First-principles data

Task: estimate the DFT-PBEsol result for Ta4Nb3C7 (tantalum niobium carbide) [R-3m].
Answer: formation enthalpy -0.7 eV per atom

Q: What does DFT-PBEsol give for Sb5Sn [R32]?
A: The formation enthalpy is 0.2 eV per atom.

Q: What does DFT-PBE give for CsCl-type YZn?
A: The formation enthalpy is -0.4 eV per atom.
Experimentally, YZn (Pm-3m) has a formation enthalpy of -0.4653 eV/atom (powder, 298 K, zinc vapour pressure by dew point).

Task: estimate the PET-OMAD-S+D3(BJ) (machine-learned potential) result for InGaP2 (indium gallium phosphide) [Amm2].
Answer: formation enthalpy -0.2 eV per atom

Q: What does DFT (r2SCAN) give for CdHgTe2 (cadmium mercury telluride) [P-4m2] (remark: doubtful: it includes the strain energy of another functional's geometry)?
A: The formation enthalpy is -0.4 eV per atom.

Q: What does revTPSS give for CaPbPt3O8 [R3m] (remark: doubtful: it includes the strain energy of another functional's geometry)?
A: The formation enthalpy is -1.0 eV per atom.

Q: What does DFT (r2SCAN) give for Zr3CN2 [C2/m] (C2/m order with 50% unlike pairs) (remark: doubtful: it includes the strain energy of another functional's geometry)?
A: The formation enthalpy is -1.7 eV per atom.

Q: What does DFT-PBE give for AuCuIn [P3m1]?
A: The formation enthalpy is 0.0 eV per atom.

Q: What does DFT (LDA) give for GaAlBN3 [Cm]?
A: The formation enthalpy is -0.8 eV per atom.

Task: estimate the DFT-PBE result for WPtTe4 (tungsten platinum telluride) [P-3m1] (remark: doubtful: it includes the strain energy of another functional's geometry).
Answer: formation enthalpy 0.0 eV per atom

Q: What does DFT-PBEsol give for Li2VOsO6 (lithium vanadium osmium oxide) [R3] (remark: doubtful: it includes the strain energy of another functional's geometry)?
A: The formation enthalpy is -1.9 eV per atom.

Q: What does DFT-PBEsol give for SbB3N4 [Pmm2] (remark: doubtful: it includes the strain energy of another functional's geometry)?
A: The formation enthalpy is 0.0 eV per atom.

Task: estimate the DFT-PBEsol result for Cr3CN2 [P-3m1].
Answer: formation enthalpy -0.3 eV per atom

Q: What does PET-OMAD-S (machine-learned potential) give for SiPb [P63/mmc]?
A: The formation enthalpy is 0.5 eV per atom.

Q: What does PET-OMAD-S (machine-learned potential) give for TiTaCu6 [Pmm2]?
A: The formation enthalpy is 0.0 eV per atom.

Q: What does MACE-MPA-0 (machine-learned potential) give for CaZrAs2 (calcium zirconium arsenide) [R-3m]?
A: The formation enthalpy is -1.2 eV per atom.